Computed values

Formula, Symmetry, Case, Theory, Remark, VBM depth below vacuum [eV], measured
GeBiSbTe4, R3m, "sheet, number of layers: 1", r²SCAN+rVV10, doubtful, 5.25, -
cubic aluminum antimonide (110) surface, -, film 6.6 angstroms in thickness, r²SCAN+D3(BJ), -, 5.12, ionisation energy 5.22 eV ((110) face)
2H-tungsten telluride, P63/mmc, "sheet, thickness of 3 layers", PBE, -, 4.69, -
Li3GaAl2O6 (100) surface, C2/m, film 4.3 angstroms in thickness, revPBE, -, 4.38, -